DFT results

Q: What does MACE-MPA-0 (machine-learned potential) give for tetragonal Ta4PBr [P4mm]?
A: The lowest optical phonon at the zone centre (negative if imaginary) is 49.35 cm⁻¹.

Task: estimate the PBE+D3(BJ) result for monoclinic NbTe2.
Answer: volume 24.7 Å³/atom
Experiment gives NbTe2 (C2/m) a volume of 26.20 Å³/atom (diffraction).

Task: estimate the GGA-PBE result for tetragonal BaLaCo2O6 [P4/mmm] (in the ferromagnetic phase) (remark: doubtful).
Answer: largest spin moment on one atom 1.773 μB

Q: What does SCAN give for monoclinic BiTaSe4 [Cm] (with the lattice vectors of BiVSe4)?
A: The calculated band gap is 0.00 eV.